stannite copper zinc tin selenide, r²SCAN-relaxed geometry by mBJ -> calculated band-gap energy 0.21 eV; vs observed: Cu2ZnSnSe4 (tetragonal (kesterite or stannite), I-4): band gap = 0.95 eV (300 K, spectroscopic ellipsometry)
wulfenite (lead molybdenum oxide) [I4₁/a, tetragonal], r²SCAN-relaxed geometry by B3LYP -> calculated band-gap energy 4.16 eV
orthorhombic calcium tantalum oxynitride [Pmc2₁, orthorhombic], r²SCAN-relaxed geometry by G0W0 from HSE06 -> calculated band-gap energy 3.16 eV; vs observed: CaTaO2N (orthorhombic perovskite, Pnma): band gap = 2.4 eV (powder, diffuse reflectance)
NaCrSi2O6 [C2/c] by revTPSS -> calculated band-gap energy 2.60 eV
rock-salt strontium monosulfide [Fm3̄m, cubic] by HSE06+D3 -> calculated band-gap energy 3.36 eV; vs observed: band gap = 4.3 eV (rock salt, indirect)
chalcopyrite copper indium selenide by PBEsol -> calculated band-gap energy 0.00 eV; vs observed: band gap = 1.02 eV (chalcopyrite, approximate)
monoclinic CuMnO₂ by rev-vdW-DF2 -> calculated band-gap energy 0.52 eV
tetragonal SrMg₃SiN₄ [I4₁/a, tetragonal] by AM05 -> calculated band-gap energy 2.56 eV; vs observed: band gap = 3.9 eV (approximate)
defect chalcopyrite ZnGa2Se4 [I-4], on the r2SCAN structure by DD-RSH-CAM with spin-orbit coupling -> calculated band-gap energy 2.84 eV; vs observed: band gap = 2.2 eV (defect chalcopyrite, 298 K, approximate)
alpha-trimagnesium diantimonide, structure from r2SCAN with the rVV10 vdW correction by mTASK -> calculated band-gap energy 1.49 eV; vs observed: band gap = 0.82 eV (hexagonal)
triclinic Tl₄Nb₂S₁₁ [P1̄, triclinic], structure from r2SCAN with the rVV10 vdW correction by HISS -> calculated band-gap energy 2.13 eV
Ba2YGaTe5 [Cmc21], on the r2SCAN+rVV10 structure by G0W0 from HSE06 -> calculated band-gap energy 1.63 eV; vs observed: band gap = 1.08 eV (powder, diffuse reflectance)